DFT results

crystal, space group, system, method, remark, highest optical phonon frequency at Γ [cm-1], lab value
ordered Cd0.5Zn0.5O, P3m1, -, PBE+D4, without LO-TO splitting, 528, -
rock-salt hafnium carbide, -, -, GGA-PBE, without LO-TO splitting, 428, -
ordered W0.5Mo0.5Te2, -, sheet, GGA-PBEsol, without LO-TO splitting, 287, -
spinel cadmium thioaluminate, -, -, GGA-PBEsol, without LO-TO splitting, 432, "CdAl2S4 (I-4): highest zone-centre phonon = 449 cm⁻¹ (single crystal, Raman scattering)"
macedonite (lead titanate), -, "(110)-plane biaxial strain: +3%, cell clamped out of plane", GGA-PBEsol, without LO-TO splitting, 698, "unstrained PbTiO3 (tetragonal perovskite, P4mm): highest zone-centre phonon = 626.8 cm⁻¹ (ceramic, 300 K, unpolarised Raman)"
TiZrBa2O6, Amm2, (100) in-plane biaxial strain of +2%, GGA-PBE, without LO-TO splitting, 701, -
Sr2MgWO6, I4/m, at 5 GPa, GGA-PBE, without LO-TO splitting, 841, "Sr2MgWO6 (I4/m) at ambient pressure: highest zone-centre phonon = 857 cm⁻¹ (powder, Raman)"
NbZrSi2, P21/m, -, PET-OMat-S (machine-learned potential), without LO-TO splitting, 417, -
HfO, Fm-3m, -, MACE-MPA-0 (machine-learned potential), without LO-TO splitting, 332, -
BN (boron nitride), -, sheet, GGA-PBE, without LO-TO splitting, 1346, -
Si2CGe, I-42d, "(100)-plane biaxial strain: +1.5%, cell clamped out of plane", PET-OMat-S (machine-learned potential), without LO-TO splitting, 654, -
ordered Ge1.5Si1.5N4, P-6, -, PET-OMat-S+D3(BJ) (machine-learned potential), without LO-TO splitting, 979, -
MnCoLuO4, R3m, -, PET-OMat-S (machine-learned potential), without LO-TO splitting, 664, -
Al2NiLi, Fm-3m, external pressure of 8 GPa, GGA-PBE, without LO-TO splitting, 513, -
Al3ScO6, R3, -, r²SCAN, without LO-TO splitting, 732, -
Ni2CuAg, F-43m, -, MACE-MPA-0 (machine-learned potential), without LO-TO splitting, 210, -
Hg2La, P6/mmm, (0001) in-plane biaxial strain of -2%, GGA-PBEsol, without LO-TO splitting, 131, -
ScInN2, R-3m, "-4.5% uniaxial strain along [0001], other dimensions held", r²SCAN, without LO-TO splitting, 632, -
ordered Ta0.5Nb0.5P, Imm2, (010) in-plane biaxial strain of +1.2%, GGA-PBE, without LO-TO splitting, 384, -
MoTiN2, P3m1, -, SevenNet-l3i5 (machine-learned potential), without LO-TO splitting, 565, -
In2YAlN4, Cm, -, PET-MAD-S 1.6 (machine-learned potential), without LO-TO splitting, 677, -
GaC, P63/mmc, -, rev-vdW-DF2, without LO-TO splitting, 583, -
ordered Mg0.5Cd0.5Se, P3m1, -, r²SCAN, without LO-TO splitting, 275, -
BaHfS3 (barium hafnium sulfide), I4/mcm, -, MACE-MPA-0 (machine-learned potential), without LO-TO splitting, 411, -